First-principles data

rutile stannic oxide (P42/mnm) | a calculation of effective masses (r2SCAN on HSE06's structure, without spin-orbit coupling) | largest principal effective mass of holes: 1.94 m_e | energy separation to the next band at the valence band maximum: 0.78 eV | minimum CB to CB+1 separation ΔE_min around the CBM: 4.89 eV | minimum splitting between the top two valence bands near the VBM: 0.64 eV | abs(Ec↑ − Ec↓): 0.00 eV | splitting between the spin-up and spin-down valence band maxima: 0.00 eV
CdAlCl4 (P-3) | r²SCAN | formation energy per atom: -1.5 eV per atom
BaZn2P2 (P-3m1) | r²SCAN | D_calc: 4.96 g/cm3 | formation energy with respect to competing phases: 43 meV/atom | cohesive energy per atom: 3.15 eV per atom
LaMgAsI2 (P2/m) | r2SCAN+rVV10 | formation energy per atom: -1.4 eV per atom
Nb4BAs3 (R3m) | r²SCAN | atomic volume: 16 Å³/atom
NaAl2TaN4 (R-3m) | r²SCAN | atomic volume: 11 Å³/atom
ordered GeBr1.5Cl0.5 (P21) | HSE | calculated direct band gap: 2.61 eV
zinc silicate (Zn2SiO4) (I-42m) | HSE | atomic volume: 12 Å³/atom [expt.: Zn2SiO4 (R-3): volume = 12.42 Å³/atom (diffraction)]
magnesium indium selenide (MgIn2Se4) (R-3m) | HSE | atomic volume: 29 Å³/atom
lithium pyrosilicate (Li6Si2O7) (P-421m) | r²SCAN | ion-clamped dielectric constant: 2.56 | min. optical phonon freq.: 132 cm-1 | highest Γ-point phonon frequency including LO–TO splitting: 1073 cm-1 | 1/ε∞ − 1/ε_0: 0.259
Y2PtAu (Fm-3m) | GGA-PBE | formation energy per atom: -1.0 eV per atom
LiBiS2 (R-3m), temperature: 300, bands: hse06, carriers: holes, doping: 19 | strained cells' stresses (r2SCAN) | AMSET input longitudinal modulus: 82 GPa
Na5Sn (F-43m) | r²SCAN | fraction of incident solar radiation absorbed by a flat surface: 36 % | localised surface plasmon Q factor (−ε1/ε2) for 555 nm light: 0.61 | reflectance (555 nm): 58 % | T_vis (daylight, 10 nm thick film): 35 % | difference in %R between polarizations (λ = 555 nm): 0 points | plasma frequency anisotropy ωp,mid/ωp,max along the principal axes: 1
BaSrAu2Sb2 (P-6m2) | GGA-PBEsol | ω_log: 8.4 meV | product λ⟨ω²⟩ of EPC constant and mean square phonon frequency: 17 meV²
LiCaSb2 (P4/nmm), element: Sb | r²SCAN | average Sb 3d5/2 screening shift: -0.17 eV
Ge2P2Se6 (Pc) | r2SCAN+rVV10 | formation energy per atom: -0.2 eV per atom